- CoCuIn [I4mm]: DFT (r2SCAN) ΔH<sub>f</sub> 0.3 eV per atom
- HfVPd10 [C2/m]: BEEF-vdW average DOS within approximately ±0.4 eV of the Fermi level 0.861 states/eV per atom, electron spin polarization in an energy window around E<sub>F</sub> 26.93 %, largest on-site spin moment 1.360 Bohr magnetons
- corundum-type vanadium sesquioxide [R-3c]: r2SCAN+rVV10 net spin moment 0.8 μB/atom
- Al<sub>3</sub>PAs<sub>2</sub> [I-4m2]: DFT (PBEsol) hole effective mass (harmonic mean over directions) 0.268 m₀, arithmetic mean of the Voigt and Reuss shear moduli 41.41 GPa, E<sub>VRH</sub> 105.3 GPa, single-crystal elastic constant C11 140.7 GPa, single-crystal elastic constant C12 32.37 GPa
- fcc argon [Fm-3m]: HSE06+D3 theoretical band gap E<sub>g</sub> 10.2 eV; vs measured: band gap = 14.2 eV (exciton series limit in absorption and reflection)
- Fe<sub>2</sub>Pd<sub>9</sub>Cu [P4/mmm]: DFT (LDA) average DOS within approximately ±0.4 eV of the Fermi level 1.033 states/eV per atom, electron spin polarization in an energy window around E<sub>F</sub> -30.95 %, largest on-site spin moment 3.104 Bohr magnetons
- Ni<sub>3</sub>In [I4/mmm]: SCAN average DOS within approximately ±0.2 eV of the Fermi level 1.425 states/eV per atom, ⟨v<sub>F</sub>⟩ 1.798 10⁵ m/s
- Cu<sub>2</sub>C<sub>3</sub>S<sub>3</sub> [P-1]: PET-MAD-S 1.6 (machine-learned potential) V/N 15 Å3/atom
- Sc5SiTe4 [I4/m], +1.5% biaxial strain in the (001) plane: DFT (r2SCAN) average DOS within approximately ±0.2 eV of the Fermi level 0.602 states/eV per atom, strain-induced change in total energy 4.420 meV/atom, half-trace of the in-plane stress tensor (compression negative) 1.828 GPa
- BaMoAsO6 [P312]: DFT (r2SCAN) V/N 15 Å3/atom
- Fe<sub>3</sub>PtNi<sub>2</sub> [Pmma]: PBEsol+DMFT largest long-lived d-shell local moment in the paramagnetic state 2.361 Bohr magnetons, largest instantaneous d-shell magnetic moment 2.666 Bohr magnetons
- Cr<sub>3</sub>Ge [Pm-3n], -1% uniaxial strain along [111]: mBEEF V/N 11 Å3/atom
- Mg<sub>2</sub>Fe<sub>3</sub>Ga [R-3m]: MS-PBEl V/N 15 Å3/atom
- Ge<sub>10</sub>SiC [Cm], at 4 GPa: hybrid DFT (HSE06) V/N 20 Å3/atom
- CBrAs [R3m]: MS-B86bl (remark: doubtful) electron effective mass m* 1.44 m₀
- Ca<sub>3</sub>Lu<sub>3</sub>As<sub>2</sub>PS<sub>3</sub> [Cm]: rev-vdW-DF2 theoretical lowest direct bandgap 1.154 eV
- hexagonal SrNiO3 [P63/mmc], -1.5% uniaxial strain along [1-100]: r2SCAN+rVV10 strain-induced change in total energy 1.509 meV/atom, axial stress under uniaxial loading (tensile positive) -2.772 GPa
- Ge<sub>3</sub>Pb<sub>5</sub> [Fmm2]: PET-MAD-S 1.6 (machine-learned potential) V/N 34 Å3/atom
- Y2Ni4AlGe3 [P-4m2], +3% uniaxial strain along [100]: HISS theoretical band gap E<sub>g</sub> 0.0 eV
- U2PN2 [I4/mmm]: MACE-MPA-0 (machine-learned potential) (remark: without LO-TO splitting) top zone-centre optical mode 452 cm-1
- ε-cobalt monosilicide, +3% biaxial strain in the (110) plane: MACE-MPA-0 (machine-learned potential) strain-induced change in total energy 25.68 meV/atom, half-trace of the in-plane stress tensor (compression negative) 11.97 GPa
- CdSe (cadmium selenide) [P6<sub>3</sub>/mmc], started as NiAs type: HSE06+D3(BJ) theoretical lowest direct bandgap 1.089 eV; vs measured: CdSe (hexagonal, P63mc): band gap = 1.7 eV
- tI16-B<sub>2</sub>CO: hybrid DFT (HSE06) V/N 6 Å3/atom
- Mg<sub>2</sub>Ga [P-62m]: mBEEF (remark: doubtful: it includes the strain energy of another functional's geometry) structural energy difference relative to the P-62c form -4.19 meV/atom